Simulation summary

Formula  Space group  Case  Functional  Result  measured
Fe3O4  P2_1/m, No. 11  -  r2SCAN+U  shear modulus 61 GPa; Young's modulus 164 GPa  Fe3O4 (Fd-3m): shear modulus 55.5 GPa (ultrasonic interferometry in a multi-anvil press); Fe3O4 (cubic, Fd-3m): Young's modulus 230 GPa (polycrystal, 293 K, isotropic average from single-crystal data)
YAgO2  P6_3/mmc, No. 194  (21-30) slab  DFT (r2SCAN)  surface energy 1.01 J/m2  -
AuGaHfO3  P2_1/c, No. 14  -  DFT (r2SCAN)  volume 13.1 Å³/atom  -
TaMn  R-3m, No. 166  -  DFT (r2SCAN)  largest atomic moment 2.65 μB; magnetisation 0.00 T; size of the spin polarisation at Fermi level 0.00 %  -